| formula | space group | theory | volume [Å³ per atom] | lab value |
|---|---|---|---|---|
| LiSr₄CuO₁₀C₂ | I4̄2m | r²SCAN+rVV10 | 12.2 | - |
| ZrRa₂S₄ | I4/mmm | r²SCAN+rVV10 | 28.9 | - |
| CuNi₂Ba₂ | R3̄m | r²SCAN+rVV10 | 27.7 | - |
| brownmillerite In₂Sr₂O₅ | - | HSEsol | 15.1 | volume 15.46 Å³/atom (diffraction) |
| PdSr₃Na₂ | Cmmm | r2SCAN meta-GGA | 42.1 | - |
| YB₄ | P4/mbm | r2SCAN meta-GGA | 10.1 | volume 10.16 Å³/atom (diffraction) |
| V₂Ca₂O₇ | P1̄ | r2SCAN meta-GGA | 13.1 | - |
| AlRh₄Sc₃ | R3̄m | r2SCAN meta-GGA | 15.7 | - |
| ZnNa₂S₂ | Ibam | r2SCAN meta-GGA | 20.9 | - |
| Tc₃ReY₂ | P6₃/mmc | r2SCAN meta-GGA | 18.4 | - |
| CoMn₂B₂ | P4/mbm | r2SCAN meta-GGA | 9.1 | - |
| Pd₃Y₃Sb₄ | I4̄3d | r²SCAN+rVV10 | 23.1 | - |
| Ta₂SrBa₃O₉ | P6₃/m | r2SCAN meta-GGA | 16.5 | volume 16.35 Å³/atom (diffraction) |
| Ni₃Co₄ | P6₃/m | r²SCAN+rVV10 | 10.5 | - |
| Hf₂SiN | P6₃/mmc | r2SCAN meta-GGA | 14.8 | - |
| BeNaAs | P6₃/mmc | r²SCAN+rVV10 | 18.4 | volume 18.85 Å³/atom (diffraction) |
| Bi₂La₂Ca | I4/mmm | r2SCAN meta-GGA | 35.2 | - |
| W₃Ta₅ | P4/mmm | r2SCAN meta-GGA | 17.1 | - |
| LaP₃O₉ | C222₁ | HSE06 hybrid DFT | 14.1 | volume 13.90 Å³/atom (diffraction) |
| Zn₃Ni₂Sc₃ | P6̄2m | r2SCAN meta-GGA | 16.5 | - |
| HfYF₇ | P2₁ | r²SCAN0 | 15.2 | - |
| CrTiC₂ | P6₃/mmc | r2SCAN meta-GGA | 9.1 | - |
| Al₆RhGd₂Si₄ | R3̄m | r2SCAN meta-GGA | 19.4 | - |
| GaTi₄C₂ | Cmcm | r2SCAN meta-GGA | 13.0 | - |
| SnZnCu₂Te₃Se | P1 | r2SCAN meta-GGA | 27.2 | - |
| Mg₃AsN | Pnma | r2SCAN meta-GGA | 15.0 | - |
| MnAs₂S₄ | C2/m | r²SCAN+rVV10 | 21.2 | - |
| TiCu₃O₄ | P2/m | r²SCAN+U | 11.5 | - |
| ZnCa₂AsN | Imma | HSE06 hybrid DFT | 18.5 | - |
| Sn₂ZnLa₃ | Pnma | r²SCAN+rVV10 | 30.5 | - |
| BiNiHf | F4̄3m | r2SCAN meta-GGA | 20.0 | - |
| GaGeBr | Cmcm | r2SCAN meta-GGA | 27.7 | - |